Computed values

1. corundum-type Mg₄Ta₂O₉: r2SCAN (remark: without LO-TO splitting) top optical phonon 818 cm-1; vs experiment: highest zone-centre phonon 823 cm⁻¹ (powder, 84 K, Raman scattering)
2. monteponite (cadmium oxide): vdW-DF2 volume 14.4 Å³/atom; vs experiment: volume 12.94 Å³/atom (diffraction)
3. rock-salt yttrium monosulfide: r2SCAN0 lattice constant a 5.508 Å; vs experiment: a = 5.49 Å
4. rhombohedral LuFe₂O₄ (space group R3̄m, rhombohedral): r2SCAN+rVV10 volume 11.9 Å³/atom; vs experiment: volume 12.34 Å³/atom (diffraction)
5. hexagonal La2O3 (space group P-3m1): LAK elastic constant C33 133 GPa, elastic constant C44 58.6 GPa, elastic constant C66 42.3 GPa
6. PtS (space group P42/mmc): revPBE+D3 volume 18.1 Å³/atom; vs experiment: volume 18.36 Å³/atom (diffraction)
7. TbVO4 (space group I41/amd): r2SCAN0 (remark: 4f levels left out) theoretical band gap 5.69 eV
8. cubic barium (Ba) (space group Im3̄m, cubic): vdW-DF2 elastic constant C33 12.0 GPa, elastic constant C44 9.9 GPa, elastic constant C66 9.9 GPa; vs experiment: C44 9.5 GPa (300 K, inelastic neutron scattering)
9. Fe3Al (space group Fm-3m): LDA bulk modulus 235 GPa; vs experiment: bulk modulus 147 GPa (sound velocities)
10. cubic LaRu₄P₁₂ (space group Im3̄, cubic): HSE06+D3 elastic constant C33 357 GPa, elastic constant C44 123 GPa, elastic constant C66 123 GPa
11. orthorhombic chrome carbide (Cr₃C₂) (space group Pnma, orthorhombic): revPBE+D3 lattice constant a 5.412 Å, lattice constant b 2.762 Å, lattice constant c 11.333 Å; vs experiment: a = 5.533, b = 2.829, c = 11.472 Å (diffraction, on the paper's own axes)
12. orthorhombic KIn(TeO₃)₂ (space group Pnma, orthorhombic): PBEsol energy of formation -1.38 eV/atom
13. orthorhombic potassium triniobate (KNb₃O₈) (space group Cmcm, orthorhombic): PBE (remark: without LO-TO splitting) top optical phonon 959 cm-1
14. Eu2W3O12 (space group C2/c): B3LYP theoretical least direct gap 3.08 eV
15. tetragonal lanthanum copper oxysulfide (LaCuOS) (space group P4/nmm, tetragonal): B3LYP theoretical band gap 3.21 eV; vs experiment: band gap 3.1 eV
16. tetragonal lanthanum copper oxyselenide (LaCuOSe) (space group P4/nmm, tetragonal): BEEF-vdW volume 18.8 Å³/atom; vs experiment: volume 18.19 Å³/atom (diffraction)